DFT results

PW91 gives a (0001)-oriented film of elemental silver (around 14 angstroms thick, outermost silver swapped out for iron) a vacuum work function of 4.36 eV.
vdW-DF-cx gives LaPdGa₃(100) surface (I4̄m2, no. 119) (thickness t = 8.5 Å) a vacuum work function of 3.81 eV.
DFT-PBE gives the (100) surface of CoCrSi2 (P21) (9.1 Å film) a vacuum work function of 4.72 eV.
DFT-PBE gives the (111) surface of Co (Fd-3m) (9.4 Å film) a vacuum work function of 4.97 eV. As measured, Co (P63/mmc) has a work function of 5 eV (UPS).
DFT-PBE gives hcp yttrium(101̄0) surface (thickness t = 9.3 Å) a vacuum work function of 3.34 eV. Measurements on Y (hcp, P63/mmc) find a work function of 3.1 eV (polycrystal).
DFT-PBE gives a neutral Pb antisite on the Zr site (PbZr) in a sheet of PbZrS₂F₂ (24-atom supercell) (remark: doubtful) a vacuum work function of 6.91 eV.
DFT-PBEsol predicts that a nanosheet of vanadium(IV) selenide has a vacuum work function of 5.14 eV.
DFT-PBEsol gives Ti₄VCN₄(001) surface (Immm, no. 71) (thickness t = 7.4 Å) a vacuum work function of 3.33 eV.
DFT (LDA) predicts that AuCu₃Sn₄(010) surface (C2/m, no. 12) (thickness t = 10.7 Å) has a vacuum work function of 4.42 eV.
DFT-PBEsol gives FeNiB(110) surface (Fmmm, no. 69) (thickness t = 7.1 Å) a vacuum work function of 4.64 eV.
r2SCAN+SOC predicts that TaWMo₂(110) surface (Fm3̄m, no. 225) (thickness t = 9.0 Å) has a vacuum work function of 4.65 eV.
DFT (r2SCAN) gives AgNiCuAl(110) surface (P4mm, no. 99) (thickness t = 8.2 Å) a vacuum work function of 4.53 eV.
DFT (LDA) predicts that NiAl₂(001) surface (Immm, no. 71) (thickness t = 16.0 Å) has a vacuum work function of 4.08 eV.
RPBE predicts that the (100) surface of B11 TiAg (P4/nmm) (7.2 Å film) has a vacuum work function of 3.10 eV.
DFT (LDA) predicts that yttrium(II) oxide(001) surface (Fm3̄m, no. 225) (thickness t = 14.5 Å) has a vacuum work function of 3.20 eV.
BLYP predicts that TiCu(112̄0) surface (P6̄m2, no. 187) (thickness t = 5.4 Å) has a vacuum work function of 2.56 eV.
DFT-PBEsol gives a (101̄0)-oriented film of In₂BiTe₃ (around 8 Å thick, {211} surface in the parent cubic setting, substitutional Sc on the outermost In sites) a vacuum work function of 4.88 eV.
DFT-PBE gives the (110) surface of RuRhAl2 (P4/mmm) (10.6 Å film) a vacuum work function of 4.73 eV.
DFT (r2SCAN) gives MoAl₁₂(001) surface (Im3̄, no. 204) (thickness t = 7.5 Å) a vacuum work function of 4.14 eV.
DFT-PBEsol gives CoNi₂Si₆(100) surface (I4/mmm, no. 139) (thickness t = 5.7 Å) a vacuum work function of 5.08 eV.
DFT-PBEsol predicts that WGeSi(100) surface (P4/nmm, no. 129) (thickness t = 8.1 Å) has a vacuum work function of 4.87 eV.
DFT-PBE gives RuCuAl₄(112̄0) surface (R3̄m, no. 166) (thickness t = 6.1 Å) a vacuum work function of 4.13 eV.
optB88-vdW gives marcasite iron ditelluride(001) surface (Pnnm, no. 58) (thickness t = 3.8 Å) a vacuum work function of 4.56 eV.
PBE+D3 predicts that LiZn(110) surface (Pm3̄m, no. 221) (thickness t = 6.4 Å) has a vacuum work function of 3.64 eV.